| Formula | Space group | Case | Method | Result | measured |
|---|---|---|---|---|---|
| lanthanum niobium oxide (LaNb$_7$O$_{12}$) | P2$_1$/c | (010)-oriented surface | r2SCAN+rVV10 | E$_{surf}$ 1.60 J/m² | - |
| Ti5Te4 | I4/m | - | r2SCAN | formation energy from the elements -0.79 eV atom⁻¹ | - |
| magnesium cadmium zinc telluride (MgCdZn$_2$Te$_4$) | I$\bar{4}$ | - | r2SCAN+rVV10 | formation energy from the elements -0.64 eV atom⁻¹ | - |
| potassium lithium selenide (KLiSe) | P4/nmm | - | r2SCAN | net magnetization 0.00 μB per atom | - |
| zirconium antimonide (ZrSb) | P2$_1$3 | - | r2SCAN+rVV10 | D$_{calc}$ 7.83 g/cc; energy above the lowest-energy combination of other phases -43 meV per atom; cohesive energy 5.22 eV atom⁻¹; N(E$_F$) 0.43 per eV per atom | - |
| MgHgSn2P4 | I-4 | - | an optimally tuned hybrid (PBE-based) | tuned short-range Hartree–Fock exchange fraction 20.8 %; mean-square spread of the Wannier orbital chosen for optimal tuning 3.12 Å² | - |
| MnO$_{12}$Sb$_4$ | P2 | - | r2SCAN+U | D$_{calc}$ 5.83 g/cc; energy above the lowest-energy combination of other phases 86 meV per atom | - |
| Ti-V compound Ti$_4$V$_3$ | P2$_1$/m | (001)-oriented surface | r2SCAN | E$_{surf}$ 2.03 J/m² | - |
| La5GaTe4 | I4/m | - | r2SCAN+rVV10 | D$_{calc}$ 6.33 g/cc; energy above the lowest-energy combination of other phases 5 meV per atom; cohesive energy 5.05 eV atom⁻¹; N(E$_F$) 0.44 per eV per atom | - |
| Ba3TaAs3O | Pnma | - | r2SCAN+rVV10 | incompressibility 42 GPa | - |
| delafossite CuAlO2 | R-3m | - | DD-RSH-CAM with spin-orbit coupling | calculated bandgap energy 4.33 eV | - |
| Pb$_2$SSe | R$\bar{3}$m | - | HSE06 | calculated minimum direct band gap 0.76 eV | PbS0.5Se0.5 (alloy, Fm-3m): band gap 0.33 eV (300 K) |
| lead titanium oxide (Pb$_2$Ti$_3$O$_8$) | Cm | - | DD-r2SCANH with spin-orbit coupling | calculated bandgap energy 3.30 eV | - |
| Hf$_3$PSe$_3$ | I4$_1$32 | - | r2SCAN+rVV10 | net magnetization 0.00 μB per atom | - |
| rhombohedral beta-copper(I) thiocyanate | - | - | an independent-particle absorption spectrum (r2SCAN+rVV10, shifted to HSE06's gap) | calculated absorption onset offset E$_{onset}$ − E$_g$ 0.52 eV; birefringence at a wavelength of 589 nm 0.714; index of refraction at 589 nm 2.25 | - |
| thallium manganese sulfide (TlMn$_2$S$_4$) | P2/m | - | r2SCAN+U | atomic volume 23.2 Å3/atom | - |